Simulation summary

Task: estimate the r2SCAN result for HgSiN2 (space group P3m1, No. 156).
Answer: formation energy 0.16 eV atom⁻¹

Task: estimate the revPBE result for β-PtTi.
Answer: average volume per atom 16.4 Å^3/atom
In experiments on it, the volume is 16.26 Å³/atom (diffraction).

Q: What does r2SCAN give for FeMnBa2O5 (space group Fmmm, No. 69)?
A: The largest on-site spin moment is 3.860 Bohr magnetons.

Task: estimate the PBEsol result for Sb2WO6 (space group Aea2, No. 41).
Answer: volumetric mass density 7.150 g/cc, mean nearest-neighbour distance 1.939 Å, a 5.313 Å, lattice parameter b 16.89 Å, unit-cell edge length c 5.419 Å and Sb-site bond length averaged over the 6 nearest neighbours 2.328 Å
As measured, Sb2WO6 (tungstibite, P21212) has a density of 6.9 g/cm³ (single crystal).

Q: What does PBE give for CuFeP (space group P-62m)?
A: The magnetization M is 0.63 Bohr magnetons per atom.

Task: estimate the SCAN result for GaInSc2Cd2O8 (space group C2/m, No. 12) (-2% (010) biaxial strain).
Answer: conduction-band effective mass 0.27 mₑ

Q: What does PBE give for ordered Hf0.5Zr0.5O2 (space group I4_1/a, No. 88) (remark: doubtful: it includes the strain energy of another functional's geometry)?
A: The formation energy is -3.38 eV atom⁻¹.

Task: estimate the AM05 result for NiZrSi2 (space group Pmn2_1, No. 31) (-1% (010) biaxial strain).
Answer: electronic density of states near the Fermi level (within about 0.2 eV) 0.291 states/eV per atom